Calculated properties

[DFT (PBE)] wurtzite InP (space group P63mc): cell volume per atom = 26.4 Å3/atom; vs lab value: InP (F-43m): volume = 25.27 Å³/atom (diffraction)
[DFT (PBEsol)] Sc2InAlGaN5 (space group Imm2): cell volume per atom = 10.6 Å3/atom
[DFT (PBEsol)] NaLiCl2 (space group P4/mmm): cell volume per atom = 19.5 Å3/atom
[PET-OMat-S (machine-learned potential)] AlB2P3 (space group P3m1): cell volume per atom = 14.5 Å3/atom